{"formula": "H5NBr2", "sg": "Imm2", "xc": "DFT (LDA)", "remark": "without LO-TO splitting", "highest zone-center phonon [cm-1]": 3125}
{"formula": "MoNi2Al", "sg": "P4/mmm", "xc": "hybrid DFT (HSE06)", "volume [Å³/atom]": 12.2}
{"formula": "cubic BP", "case": "uniaxial [110] strain of -1%", "xc": "hybrid DFT (HSE06)", "calculated smallest direct gap [eV]": 4.217, "energy relative to the unstrained cell [meV/atom]": 1.569, "uniaxial stress, positive in tension [GPa]": -4.189, "experiment": "BP (F-43m): smallest direct gap 4.25 eV (film, photo- and electroreflectance)"}
{"formula": "BeCd2S2Se", "sg": "I-4m2", "xc": "DFT-PBEsol", "calculated band gap [eV]": 1.26}
{"formula": "MgPt4ZnSb", "sg": "P4/mmm", "xc": "DFT (r2SCAN)", "resistivity at 300 K [μΩ cm]": 5.6}
{"formula": "CuZn6", "sg": "Fm-3m", "xc": "hybrid DFT (HSE06)", "remark": "doubtful: it includes the strain energy of another functional's geometry", "formation energy [eV/atom]": 0.07}
{"formula": "YSc2Au3", "sg": "P4/mmm", "xc": "hybrid DFT (HSE06)", "density of states within about 0.2 eV of the Fermi level [states/eV per atom]": 0.509}
{"formula": "CaLa2SiO6", "sg": "R-3", "xc": "HSE06+BSE", "remark": "doubtful", "binding energy of the lowest direct exciton [eV]": 0.700, "energy of the lowest bright exciton [eV]": 5.420, "refractive index at 589 nm with excitons": 2.118}
{"formula": "TiCoAl2", "sg": "P4/mmm", "xc": "PET-OMat-S (machine-learned potential)", "bulk modulus [GPa]": 131}
{"formula": "Zr2AuZn", "sg": "P4mm", "xc": "DFT-PBEsol", "resistivity at 300 K [μΩ cm]": 25.1}
{"formula": "CsYTeSe", "sg": "R3m", "case": "lattice fixed to that of CsAcTeSe", "xc": "DFT (r2SCAN)", "calculated band gap [eV]": 2.23}
{"formula": "CsRbTeF6", "sg": "P3", "case": "+0.5% biaxial strain in the (0001) plane", "xc": "DFT (r2SCAN)", "lowest optical phonon at the zone centre (negative if imaginary) [cm⁻¹]": 41.66, "mean electronic relative permittivity": 2.353, "long-wavelength refractive index (mean over directions)": 1.534, "birefringence (extraordinary less ordinary index)": -0.052}
{"formula": "Sn4STe3", "sg": "R-3m", "xc": "PET-OMAD-S (machine-learned potential)", "volume [Å³/atom]": 28.9}
{"formula": "Ca4La4IrRu", "sg": "I4/mmm", "case": "(001) biaxial strain, ε = -0.5%", "xc": "DFT (r2SCAN)", "lattice constant a [Å]": 7.823, "lattice constant c [Å]": 11.88, "density [g/cm³]": 4.608, "mean distance to the nearest neighbour [Å]": 3.016, "shortest distance from Ru to its first shell of neighbours [Å]": 2.729, "longest distance from Ru to its first shell of neighbours [Å]": 2.998}
{"formula": "AgAlSe2", "sg": "P3m1", "case": "uniaxial [1-100] strain of -0.75%", "xc": "DFT-PBEsol", "energy relative to the unstrained cell [meV/atom]": 0.314, "uniaxial stress, positive in tension [GPa]": -0.628}
{"formula": "MgAu2O4", "sg": "I4_1/a", "xc": "r2SCAN+D3(BJ)", "electron effective mass [m_e]": 3.84}
{"formula": "V2Al", "sg": "I4/mmm", "xc": "r2SCAN+SOC", "volume [Å³/atom]": 14.0}
{"formula": "TiBr2", "sg": "R3m", "xc": "HSE06+D3", "calculated smallest direct gap [eV]": 1.259}
{"formula": "Ga4PAsSb2", "sg": "P-4m2", "xc": "SevenNet-l3i5 (machine-learned potential)", "elastic constant C44 [GPa]": 32.38, "Poisson's ratio (Hill average)": 0.285, "Vickers hardness (empirical estimate) [GPa]": 4.131, "longitudinal speed of sound in a polycrystal [km/s]": 4.232, "transverse speed of sound in a polycrystal [km/s]": 2.322, "elastic Debye temperature [K]": 261.1}
{"formula": "BaMg2ZnGa", "sg": "I4mm", "xc": "r2SCAN+D3(BJ)-ATM", "density of states within about 0.2 eV of the Fermi level [states/eV per atom]": 0.541}
{"formula": "NbMoS3Se", "sg": "P3m1", "case": "[11-20] axis strained by +1.5%, remaining dimensions unchanged", "xc": "HSEsol", "density of states within about 0.2 eV of the Fermi level [states/eV per atom]": 0.393}
{"formula": "R-Nb2O5", "sg": "C2/m", "case": "-2% uniaxial strain along [010]", "xc": "DFT-PBEsol", "volume [Å³/atom]": 13.8, "experiment": "unstrained Nb2O5 (C2/m): volume 14.64 Å³/atom (diffraction)"}
{"formula": "Al6P5As", "sg": "P3m1", "xc": "DFT (r2SCAN)", "formation energy [eV/atom]": -0.72}
{"formula": "Sr5Mg", "sg": "P4/mmm", "xc": "DFT-PBEsol", "bulk modulus [GPa]": 14}